Calculated properties

| compound | space group | case | method | mean atomic volume [Å³/atom] | expt. |
|---|---|---|---|---|---|
| Mg$_{4}$Ta$_{2}$O$_{9}$ | P6$_{3}$/m | - | DFT (PBEsol) | 11.1 | Mg4Ta2O9 (P-3c1): volume = 10.82 Å³/atom (diffraction) |
| Li$_{4}$Sn$_{2}$Se$_{3}$STe$_{2}$ | P1 | - | MACE-MPA-0+D3(BJ) (machine-learned potential) | 25.8 | - |
| Si2GeSn | Fmm2 | at 1 GPa | DFT (LDA) | 24.4 | - |
| ScTiCu4ZnAl | P4/mmm | - | DFT (PBEsol) | 13.6 | - |
| Rb$_{2}$NaTcO$_{4}$ | I$\bar{4}$ | - | hybrid DFT (HSE06) | 18.6 | - |
| Na$_{6}$S$_{2}$Se | I4/mmm | - | PBEsol+U | 23.9 | - |
| BaCuGe$_{2}$ | R$\bar{3}$m | - | MS2 | 22.5 | - |
| Ti$_{2}$GeC | R$\bar{3}$m | - | vdW-DF3-opt2 | 13.3 | - |
| cadmium diarsenide (CdAs$_{2}$) | I4$_{1}$22 | - | DFT (LDA) | 23.9 | - |
| InAl$_{4}$P$_{5}$ | R3m | - | GFN1-xTB (tight binding) | 22.5 | - |
| ZnCdO$_{2}$ | P4/mmm | uniaxial strain ∥ [001]: +3.6% | MACE-MPA-0 (machine-learned potential) | 12.2 | - |
| SnGeS$_{4}$ | I$\bar{4}$ | (100)-plane biaxial strain: +4.5% | PET-OMAD-S (machine-learned potential) | 27.1 | - |
| Mg$_{2}$Zn$_{2}$S$_{3}$Te | R3m | (0001)-plane biaxial strain: +1.5% | DFT (r2SCAN) | 23.9 | - |
| InGa$_{3}$P$_{3}$Sb | P3m1 | - | hybrid DFT (HSE06) | 23.7 | - |
| CsZnCdBO$_{3}$Cl$_{2}$ | R3 | - | DFT (LDA) | 23.4 | - |
| HfTiNS | P6$_{3}$mc | - | rev-vdW-DF2 | 13.2 | - |